ordered Al0.5Ga0.5As (#115), (001) plane strained biaxially by -1.6%; PBE; strain energy 4.233 meV/atom; average in-plane stress (σxx + σyy)/2 (tensile > 0) -1.815 GPa
hafnium trisulfide, nanosheet, under an in-plane biaxial strain of +0.8%; PBE; VBM depth below vacuum 6.1 eV
ordered Hg0.5Zn0.5Te (#160); AM05 (remark: doubtful: the gap is so narrow that the bands may be crossed or inverted); calculated energy gap 0.1 eV
lead(II) selenide (#63); GFN1-xTB (tight binding) (remark: doubtful: it relaxed to a cell whose proportions differ from the given one's by over 8%); cell volume per atom 26 Å3/atom; vs expt.: PbSe (Fm-3m): volume = 28.45 Å³/atom (120 K, diffraction)
Al3N8P3 (#166); optB88-vdW; electron band mass 0.29 m₀
C6Si5Sn (#156), (0001) plane strained biaxially by -2.4%, remaining dimensions unchanged; HSE06@PBE; calculated energy gap 1.4 eV
Mo5W (#10), -1.5% strain along the [100] axis, no transverse cell relaxation; PET-OMat-S (machine-learned potential); strain energy 4.487 meV/atom; stress along the uniaxial loading direction (positive for tension) -6.231 GPa
ordered Sc0.5Al0.5N (#123); LDA; electron band mass 0.18 m₀
CdSe5 (#31); PBE+D4; ΔEf 0.1 eV/atom
PtNi3Si4 (Cmc21), -0.8% uniaxial strain along [010]; WC; DOS near EF (about ±0.4 eV) 0.279 states/eV per atom; strain energy 0.364 meV/atom; stress along the uniaxial loading direction (positive for tension) -1.347 GPa
F4FeLi (#65); PBEsol (remark: not the ground state); maximum atom-resolved spin moment 4.046 Bohr magnetons
YPb2TaO6 (Amm2), +3% uniaxial strain along [010]; PET-OMAD-S (machine-learned potential); lowest optical phonon frequency at Γ (imaginary shown as negative) 41.48 cm^-1
Hf2LaNaO6 (#121); PBEsol; unit-cell parameter a 5.632 Å; lattice parameter c 8.236 Å; D_calc 7.815 g/cm3; nearest-neighbor distance averaged over all atoms 2.155 Å; shortest O nearest-neighbour distance 2.059 Å; longest center-to-vertex distance in the O coordination polyhedron 2.063 Å
NbO6SbSr2 (#25); PBEsol; cell volume per atom 16 Å3/atom
Cd2HfZrO6 (I4/m); SevenNet-0 (machine-learned potential) (remark: without LO-TO splitting); highest-frequency Γ mode without LO–TO splitting 819 cm^-1
PtSe4Sn, nanosheet, under an in-plane biaxial strain of -2%; PET-MAD-S 1.6 (machine-learned potential); strain energy 9.248 meV/atom; mean in-plane 2D stress (positive = tensile) -1.830 N/m
Cl6Cs2GeHg (#38); PBEsol; DOS near EF (about ±0.2 eV) 0.050 states/eV per atom
S4SnW (#74); PBE; cell volume per atom 24 Å3/atom
Hf2MoN6Zr3 (#8), (100) plane strained biaxially by -2.25%; PBE; calculated energy gap 0.0 eV
Ga2NbNi2Sr (#44), pressurized to 0.5 GPa; r2SCAN; DOS near EF (about ±0.2 eV) 0.642 states/eV per atom
WZ indium(III) phosphide; GFN1-xTB (tight binding); cell volume per atom 27 Å3/atom; vs expt.: InP (F-43m): volume = 25.41 Å³/atom (diffraction)
AlEuGa3 (#107), ε_[001] = +0.8%, uniaxial; PBE; average transverse strain -0.254 %
InGaTeSe (P2/m), +1.6% uniaxial strain along [001]; PBE; DOS near EF (about ±0.4 eV) 0.388 states/eV per atom; strain energy 0.636 meV/atom; stress along the uniaxial loading direction (positive for tension) 0.542 GPa
CuZnPI (Pmm2), at 1 GPa; TPSS; DOS near EF (about ±0.2 eV) 0.364 states/eV per atom; ⟨vF⟩ 4.509 10⁵ m/s